With r²SCAN, we obtain for Na₄Co₇O₁₆ [P2₁, #4] a V/N of 10.8 Å3/atom. Calculations on Mn₂NiSn [P4/mmm, #123] with HSE06 yield a V/N of 16.9 Å3/atom. With PBEsol, we obtain for Sr₂CaMgCu₄Sb₄ [C2/m, #12] (under biaxial strain of -0.5% in the (001) plane) a V/N of 22.7 Å3/atom. With PBEsol, we obtain for PtFePdNi [P2/m, #10] a V/N of 13.1 Å3/atom. With r²SCAN, we obtain for NaVN2 [Fd-3m] a V/N of 17.1 Å3/atom. Calculations on LiMoPO [Pmma, #51] (under biaxial strain of -2.4% in the (100) plane) with r²SCAN yield a V/N of 13.8 Å3/atom. Calculations on rock-salt ZnS [Fm-3m] with HSE06 yield a V/N of 16.3 Å3/atom. Experiment gives ZnS (4-layer polytype, P63mc) a volume of 19.81 Å³/atom (diffraction). With r²SCAN, we obtain for Ni₃AuSn₂ [P6₃/mmc, #194] (under biaxial strain of +0.75% in the (0001) plane) a V/N of 16.7 Å3/atom.